First-principles data

Formula & Space group & Case & Theory & Remark & Result & measured \\
\hline
C$_6$F$_6$ & P2$_1$/c, no. 14 & - & MVS & - & harmonic average of the effective mass of holes over crystal directions 4.944 m₀ & - \\
HfCo$_3$Si$_4$ & Pm, no. 6 & - & PBEsol & - & d$_{avg}$ (Co site to first-shell neighbours) 2.360 Å & - \\
Ba$_2$PVN$_4$ & P4mm, no. 99 & - & r²SCAN & - & lattice parameter a 3.968 Å; cell length c 7.683 Å; mass density 5.662 g/cm3; mean nearest-neighbor separation 2.057 Å & - \\
ordered MgS$_{0.2}$Se$_{0.2}$Te$_{0.6}$ & R3m, no. 160 & - & r²SCAN & - & theoretical energy band gap 2.28 eV & - \\
TlCu$_2$InCl$_6$ & R$\bar{3}$, no. 148 & [11$\bar{2}$0] axis strained uniaxially by -1.5% & HSE06 & - & cell length c 22.00 Å; mass density 3.836 g/cm3; mean nearest-neighbor separation 2.383 Å; d$_{min}$(Cl–first shell) 2.252 Å; d$_{max}$ from Cl to its first coordination shell 2.263 Å; average strain perpendicular to the loading direction 0.754 % & - \\
Cs$_2$KSbF$_6$ & Fm$\bar{3}$m, no. 225 & - & PET-OMAD-S (machine-learned potential) & - & cell volume per atom 21.2 Å3/atom & - \\
GaGeBi$_2$ & Fm$\bar{3}$m, no. 225 & - & LDA & - & ΔH$_f$ 0.24 eV per atom & - \\
Mg$_6$MnO$_8$ & Fm$\bar{3}$m, no. 225 & [001] axis strained uniaxially by +0.5% & HSE06 & - & total magnetic moment per atom 0.20 Bohr magnetons per atom & - \\
molybdenum trioxide & Cmcm, no. 63 & [010] axis strained uniaxially by -1% & BEEF-vdW & doubtful: it relaxed to a cell whose proportions differ from the given one's by over 8% & cell volume per atom 14.0 Å3/atom & unstrained MoO3 (Pnma): volume 12.68 Å³/atom (diffraction) \\
Ir7Al3 & C2/m & on the lattice of Pt7Al3 & PBEsol & - & mean nearest-neighbor separation 2.560 Å; d$_{avg}$ (Ir site to first-shell neighbours) 2.793 Å & - \\
HfPt$_2$Ni & I4/mmm, no. 139 & - & PBEsol & - & lattice parameter a 3.897 Å; cell length c 7.848 Å; mass density 17.48 g/cm3; mean nearest-neighbor separation 2.756 Å & - \\
SnWO$_5$ & C2, no. 5 & [010] axis strained uniaxially by +2% & MS2 & - & theoretical energy band gap 2.53 eV & - \\
Ni$_7$Pt$_2$ & P$\bar{3}$1m, no. 162 & - & EAM (force field) & - & cell volume per atom 11.5 Å3/atom & - \\
MgAs$_4$O$_8$ & P$\bar{1}$, no. 2 & - & PBEsol & doubtful: it relaxed to a cell whose proportions differ from the given one's by over 8% & strong optical absorption onset E$_{onset}$ at 10 μm⁻¹ 2.886 eV; reflectance at 589 nm 17.26 %; refractive index at 589 nm 2.413; imaginary part of the refractive index at 589 nm 0.128; refractive index at 193 nm 2.033; imaginary part of the refractive index at 193 nm 1.111 & - \\
KFeSe2 & C2/c & +0.75% biaxial strain in the (001) plane & PBEsol & doubtful: the gap is so narrow that the bands may be inverted & harmonic average of the effective mass of holes over crystal directions 0.960 m₀ & - \\
Na2IrF6 & P-31m & at 2.5 GPa & PBEsol & - & density of electronic states g(E) within roughly 0.2 eV on either side of the Fermi level 0.830 states/eV per atom; near-E$_F$ spin polarization -98.00 %; largest atomic spin magnetic moment 0.550 Bohr magnetons & - \\
C$_{10}$H$_8$Br$_2$Fe & P2$_1$, no. 4 & under 3 GPa pressure & r2SCAN+D3(BJ) & - & lattice parameter a 5.835 Å; unit-cell parameter b 9.609 Å; cell length c 7.435 Å; mass density 2.773 g/cm3; mean nearest-neighbor separation 1.228 Å; d$_{min}$(Br–first shell) 1.869 Å & C10H8Br2Fe (P21): a = 6.229, b = 10.024, c = 7.835 Å (single crystal, 100 K, single-crystal X-ray diffraction, on the paper's own axes) \\
MgZn3Se2Te2 & Cmm2 & - & PET-MAD-S 1.6 (machine-learned potential) & - & B$_0$ 49 GPa & - \\
Mn3P & I-4 & +0.8% uniaxial strain along [001] & PBEsol & - & cell volume per atom 10.6 Å3/atom & unstrained Mn3P (I-4): volume 12.13 Å³/atom (diffraction) \\
B1 rubidium fluoride & - & - & vdW-DF-C09 & doubtful & harmonic average of the effective mass of holes over crystal directions 2.671 m₀ & - \\
ordered In$_{0.625}$Al$_{0.125}$Ga$_{0.25}$P$_{0.125}$As$_{0.875}$ & Pm, no. 6 & -4.5% isotropic strain within the (100) plane & HSE06 & - & d$_{max}$ from Ga to its first coordination shell 2.476 Å; out-of-plane strain normal to (100) 3.224 % & - \\
YAu$_2$Zn$_5$ & Immm, no. 71 & -0.75% isotropic strain within the (001) plane & PET-OMAD-S (machine-learned potential) & - & energy relative to the unstrained structure 0.674 meV per atom; mean in-plane stress (negative in compression) -0.837 GPa & - \\
Si$_2$H$_6$O$_2$S & Cmcm, no. 63 & - & LAK & - & theoretical E$_g$ (direct) 3.904 eV & - \\
Cr4BC & P4/mbm & - & HSE12s & - & cell volume per atom 8.7 Å3/atom & - \\